According to HSE06, Rb₂GaH₃ (space group R3m, rhombohedral) has a theoretical band gap of 2.45 eV.
At the HSE06 level, Cs₂Ta₃I₉ (space group C2/m, monoclinic) shows a theoretical band gap of 1.70 eV.
According to r²SCAN+rVV10, RbTaReO6 (space group Cm) has a theoretical band gap of 0.27 eV.
According to r2SCAN, Ba2CaAl3Si3 (space group P-31m) has a theoretical band gap of 0.00 eV.
According to r²SCAN+rVV10, MgV2N4 (space group R-3m) has a theoretical band gap of 0.72 eV.
According to HSE06, silyl bromide (SiH₃Br) (space group Cmc2₁, orthorhombic) has a theoretical band gap of 5.85 eV.
At the DD-r²SCANH with spin-orbit coupling level, NaLaTiO₄ (space group Ama2, orthorhombic) shows a theoretical band gap of 7.04 eV.
According to r²SCAN+rVV10, Rb₂CdO₂ (space group Pbcn, orthorhombic) has a theoretical band gap of 1.83 eV.
According to r2SCAN, K₂Ni₂(SeO₃)₃ (space group R3m, rhombohedral) has a theoretical band gap of 2.80 eV.
According to PBE, Y₂Mo₃Si₄ (space group P2₁/c, monoclinic) has a theoretical band gap of 0.00 eV.
According to HSE06, high-temperature cubic barium sulfate has a theoretical band gap of 6.11 eV.
According to r2SCAN, SrCuTeF (space group P4/nmm, tetragonal) has a theoretical band gap of 1.84 eV.
At the HSE06 level, Li₁₄Si₃O₁₃ (space group C2, monoclinic) shows a theoretical band gap of 6.55 eV.
According to PBE, TiMnCo (space group Imma, orthorhombic) has a theoretical band gap of 0.00 eV.
According to HSE06, KOsO3 (space group R-3) has a theoretical band gap of 2.10 eV.
According to HSE06, CsAl(SO4)2 (space group P-3) has a theoretical band gap of 7.83 eV.
According to HSE06, Cs2S (space group Pnma) has a theoretical band gap of 3.26 eV.
According to r²SCAN+rVV10, La₃Te₂I₂ (space group R3̄m, rhombohedral) has a theoretical band gap of 0.00 eV.
At the PBE level, Ta₃Si₂ (space group P4/mbm, tetragonal) (no spin) shows a theoretical band gap of 0.00 eV.
At the r²SCAN+rVV10 level, MgHgBr₂ (space group P3̄m1, trigonal) shows a theoretical band gap of 2.58 eV.
At the HSE06 level, CaThPt₂Sb₂ (space group P4̄m2, tetragonal) shows a theoretical band gap of 0.47 eV.
At the PBE level, KSbP2S6 (space group P21) shows a theoretical band gap of 2.27 eV. As measured, KSbP2S6 (P21) has a band gap of 2.9 eV (powder, 295 K, UV-vis diffuse reflectance).
At the r2SCAN level, CoIn (space group P6/mmm, hexagonal) shows a theoretical band gap of 0.00 eV.
According to DD-r²SCANH with spin-orbit coupling, LiAsSe₂ (space group Cc, monoclinic) has a theoretical band gap of 1.32 eV. When LiAsSe2 (Cc) is measured, the band gap is 1.11 eV (powder).